First-principles data

SrCaMo2O8 (space group I-4m2) | DFT-r2SCAN | unit-cell edge length a: 7.530 Å | lattice parameter c: 6.708 Å
TaNbMo2S8 (space group Pmm2), substitutional iron on the niobium site (FeNb), on 1 of 4 sublattice sites | r2SCAN+D3(BJ) | unit-cell edge length a: 3.233 Å | unit cell dimension b: 12.14 Å | lattice parameter c: 5.598 Å | mean distance between the dopant and its 6 nearest neighbours: 2.319 Å | relative variation of the volume per atom: -0.741 %
Cd4HgSe2Te3 (space group Cm) | DFT-r2SCAN | unit-cell edge length a: 7.835 Å | unit cell dimension b: 4.524 Å | lattice parameter c: 18.62 Å
NaY3SiS7 (space group P63) | DFT-HSE06 | unit-cell edge length a: 9.934 Å | lattice parameter c: 5.688 Å; vs expt.: a = 9.766, c = 5.706 Å (hexagonal, single crystal)
GaAlB2N4 (space group P3m1) | DFT-r2SCAN | unit-cell edge length a: 2.861 Å | lattice parameter c: 18.92 Å
In3Al4P6As (space group Cm), substitutional germanium on the aluminum site (GeAl) (site 3 of 4), on 1 of 12 sublattice sites | DFT-r2SCAN | unit-cell edge length a: 13.30 Å | unit cell dimension b: 4.047 Å | lattice parameter c: 12.05 Å | mean distance between the dopant and its 4 nearest neighbours: 2.472 Å | relative variation of the volume per atom: 0.420 %
LaPt4Ga6 (space group P-6m2) | DFT-r2SCAN | unit-cell edge length a: 7.364 Å | lattice parameter c: 4.049 Å | mass density: 11.68 g/cm³ | average nearest-neighbor distance ⟨dNN⟩: 2.615 Å | average distance from Pt to its 8 nearest neighbors: 2.663 Å
TiPo (space group P63/mmc), substitutional hafnium on the titanium site (HfTi), 25% Hf substitution | DFT-PBEsol | unit-cell edge length a: 3.717 Å | lattice parameter c: 7.705 Å | mean distance between the dopant and its 6 nearest neighbours: 2.977 Å | relative variation of the volume per atom: 2.217 %
Zr4PtSi (space group P4/mcc), substitutional tantalum on the zirconium site (TaZr), 6.25% Ta substitution | DFT-r2SCAN | unit-cell edge length a: 6.611 Å | lattice parameter c: 5.409 Å | mean distance between the dopant and its 15 nearest neighbours: 3.202 Å | relative variation of the volume per atom: -1.126 %
A15 Mo3Al (space group Pm-3n), substitutional titanium on the aluminum site (TiAl), on 1 of 8 sublattice sites | DFT-r2SCAN | unit-cell edge length a: 4.956 Å | mean distance between the dopant and its 12 nearest neighbours: 2.783 Å | relative variation of the volume per atom: 0.605 %
HfTi4C5 (space group R-3m), substitutional tungsten on the hafnium site (WHf), on 1 of 4 sublattice sites | DFT-r2SCAN | unit-cell edge length a: 3.101 Å | lattice parameter c: 37.80 Å | mean distance between the dopant and its 6 nearest neighbours: 2.183 Å | relative variation of the volume per atom: -1.207 %
CaPd2Ga3 (space group P6/mmm) | DFT-r2SCAN | unit-cell edge length a: 5.387 Å | lattice parameter c: 4.220 Å
SrMg5Zn2 (space group Immm) | DFT-r2SCAN | unit-cell edge length a: 4.107 Å | unit cell dimension b: 8.428 Å | lattice parameter c: 10.93 Å
chalcopyrite cadmium germanium phosphide | DFT-r2SCAN | unit-cell edge length a: 5.761 Å | lattice parameter c: 10.83 Å | mass density: 4.564 g/cm³ | average nearest-neighbor distance ⟨dNN⟩: 2.393 Å | average distance from Ge to its 4 nearest neighbors: 2.336 Å; vs expt.: a = 5.741, c = 10.775 Å, density 4.48 g/cm³ (chalcopyrite)
PtPdSi (space group P4/nmm) | DFT-r2SCAN | unit-cell edge length a: 3.815 Å | lattice parameter c: 6.206 Å
BaMn2Sn2 (space group I4/mmm) | DFT-PBEsol | unit-cell edge length a: 4.605 Å | lattice parameter c: 11.50 Å
AgCu4Sn (space group F-43m), substitutional indium on the tin site (InSn), on 1 of 4 sublattice sites | DFT-r2SCAN | unit-cell edge length a: 6.978 Å | mean distance between the dopant and its 16 nearest neighbours: 2.920 Å | relative variation of the volume per atom: 0.048 %
Na2MgSnSe4 (space group I-4), substitutional lithium on the sodium site (LiNa) (site 1 of 2), on 1 of 8 sublattice sites | DFT-PBEsol | unit-cell edge length a: 6.822 Å | lattice parameter c: 9.672 Å | mean distance between the dopant and its 4 nearest neighbours: 2.605 Å | relative variation of the volume per atom: -1.831 %
magnesium cyanamide (space group Pnma), substitutional sulfur on the nitrogen site (SN) (site 2 of 2), on 1 of 16 sublattice sites | DFT-HSE06 | unit-cell edge length a: 11.16 Å | unit cell dimension b: 3.304 Å | lattice parameter c: 4.833 Å | mean distance between the dopant and the closest atom: 1.700 Å | relative variation of the volume per atom: 4.934 %
LaNiO3 (space group R-3c) | DFT-r2SCAN | unit-cell edge length a: 5.461 Å | lattice parameter c: 13.09 Å; vs expt.: a = 5.457, c = 13.146 Å (diffraction)
Hf4TiCN4 (space group I4/m), substitutional oxygen on the nitrogen site (ON), on 1 of 16 sublattice sites | DFT-r2SCAN | unit-cell edge length a: 7.143 Å | lattice parameter c: 4.481 Å | mean distance between the dopant and its 6 nearest neighbours: 2.346 Å | relative variation of the volume per atom: 0.170 %
TaNbAsP (space group P1), substitutional hafnium on the niobium site (HfNb) (next to 2 As and 4 P), on 1 of 12 sublattice sites | DFT-PBEsol | unit-cell edge length a: 3.374 Å | unit cell dimension b: 3.377 Å | lattice parameter c: 17.39 Å | mean distance between the dopant and its 6 nearest neighbours: 2.602 Å | relative variation of the volume per atom: 0.469 %
Ti6CoSe2 (space group P31m) | DFT-r2SCAN | unit-cell edge length a: 6.914 Å | lattice parameter c: 3.351 Å
barium cobaltite (space group R-3m), substitutional iridium on the cobalt site (IrCo) (site 1 of 2), on 1 of 6 sublattice sites | DFT-PBEsol | unit-cell edge length a: 5.608 Å | lattice parameter c: 20.84 Å | mean distance between the dopant and its 6 nearest neighbours: 1.938 Å | relative variation of the volume per atom: 2.971 %